Calculated properties

According to r²SCAN+D4, CuGaSiO4 (space group Cc, #9) ((001) plane strained biaxially by +1%) has an E_strained − E_unstrained of 1.336 meV atom⁻¹ and an average in-plane stress (tensile positive) of 1.866 GPa.
According to rSCAN, B2 TiRu (space group Pm-3m, #221) has an electronic DOS in a window of about ±0.2 eV centered on the Fermi energy of 0.229 states/eV per atom and a Fermi velocity averaged over the Fermi surface of 7.331 10⁵ m/s.
At the PBE level, monoclinic rubidium molybdate (+0.75% axial strain in the [100] direction) shows an average volume per atom of 22 A^3/atom. Experimentally, unstrained Rb2MoO4 (C2/m) has a volume of 20.24 Å³/atom (diffraction).
At the PBE+D3(BJ) level, AuPAsBr (space group R3m, #160) (remark: doubtful: the gap is so narrow that the bands may be crossed or inverted) shows a computed band gap of 0.0 eV.
At the PBEsol level, Fe3PtB4 (space group Imm2) (on the lattice of Fe3NiB4) shows an average nearest-neighbor distance ⟨d_NN⟩ of 1.919 angstrom and a ⟨d⟩ from the Pt site to its 7 NNs of 2.204 angstrom.
At the PET-OMat-S (machine-learned potential) level, RuCo3GeSi3 (space group R3, #146) ((0001) plane strained biaxially by +1.5%) shows an E_strained − E_unstrained of 5.514 meV atom⁻¹ and an average in-plane stress (tensile positive) of 4.836 GPa.
At the vdW-DF level, Si4GeSn3 (space group P2, #3) (+1% axial strain in the [010] direction) shows an electronic DOS in a window of about ±0.2 eV centered on the Fermi energy of 0.021 states/eV per atom.
According to PBE, Fe3Co (space group Cmmm) (+1.5% uniaxial strain along [010]) has a net magnetization of 2.3 μB per atom. Experiment gives unstrained Fe3Co (phase not stated) a saturation moment per atom of 2.5 μB (approximate peak value of Fe-Co alloys near this composition).
According to vdW-DF-cx, alpha-silicon nitride ((0001) plane strained biaxially by +0.8%) has a m_e* of 0.68 mₑ. Experimentally, Si3N4 (amorphous) has an electron mass of 0.5 m_e (film, approximate value).
At the PBE level, Ni8As6BiSb (space group Fmm2, #42) shows an a-axis length of 7.471 angstrom, a b-axis length of 10.24 angstrom, a length of lattice vector c of 13.08 angstrom, a density of 8.298 g/cc, an average nearest-neighbor distance ⟨d_NN⟩ of 2.455 angstrom and a shortest Sb–neighbor distance in the first coordination shell of 2.546 angstrom.
According to Stillinger-Weber (force field), Cd2STe (space group P3m1, #156) (-1% axial strain in the [11-20] direction) has an average volume per atom of 29 A^3/atom.
At the r2SCAN level, lithium hydroxide (LiOH) (space group P4/nmm, #129) shows a m_e* of 0.66 mₑ.
At the r2SCAN level, layered hexagonal AlN (space group P63/mmc) (-0.75% biaxial strain in the (10-10) plane) shows a computed direct gap E_g,dir of 4.110 eV. Experiment gives AlN (F-43m) a smallest direct gap of 5.93 eV (film, spectroscopic ellipsometry).
At the LDA+U level, α-Fe2O3 (space group R-3c) shows a net magnetization of 0.0 μB per atom. In the lab, Fe2O3 (R-3c) shows a saturation moment per atom of 0.002 μB (α (hematite), in a saturating field, along perpendicular to [111], weak ferromagnetic moment of canted antiferromagnet).
According to PET-OMat-S (machine-learned potential), L12 Fe3Pt (space group Pm-3m, #221) has an average volume per atom of 13 A^3/atom. As measured, it has a volume of 12.97 Å³/atom (diffraction).
At the LDA level, tetragonal copper(I) tetraiodomercurate(II) (uniaxial strain ∥ [110]: +2.4%, transverse dimensions constant) (remark: doubtful: the gap is so narrow that the bands may be inverted) shows a m_e* of 0.12 mₑ.
According to HSE06, MoW3S8 (space group R3m, #160) ((0001)-plane biaxial strain: -2.25%, cell clamped out of plane) has a computed band gap of 1.4 eV. When Mo0.25W0.75S2 (R3m) is measured, the optical gap is 1.9 eV (nanostructure, 1 layer, 295 K, reflectance contrast).
At the r2SCAN level, RuPt (space group P4/mmm) (-1.6% biaxial strain in the (001) plane) (remark: without LO-TO splitting) shows a highest Γ-point phonon frequency of 209 cm^-1.
According to MACE-MPA-0 (machine-learned potential), LaLuO3 (space group R-3c) (at 4 GPa) has an average volume per atom of 14 A^3/atom.
According to LDA, YAlS3 (space group R-3c) (at 2.5 GPa) (remark: doubtful: it includes the strain energy of another functional's geometry) has an enthalpy with the Pm-3m phase taken as zero of -343.9 meV atom⁻¹.
At the PET-OMAD-S (machine-learned potential) level, NbP (space group P-6m2) (-2.25% biaxial strain in the (10-10) plane) (remark: without LO-TO splitting) shows a highest Γ-point phonon frequency of 381 cm^-1. When unstrained NbP (non-centrosymmetric body-centred tetragonal (NbAs type), I41md) is measured, the highest zone-centre phonon is 389.2 cm⁻¹ (single crystal, 300 K, polarized micro-Raman).
At the SevenNet-0 (machine-learned potential) level, PtPdSi2 (space group Pmc21, #26) ((001) plane strained biaxially by -3%) shows an E_strained − E_unstrained of 13.98 meV atom⁻¹ and an average in-plane stress (tensile positive) of -4.585 GPa.
According to PBEsol, V3PdCu3Zn (space group P4mm, #99) has an average volume per atom of 13 A^3/atom.
According to PBE, ScVPSb (space group P63mc, #186) has a formation energy of -0.8 eV/atom.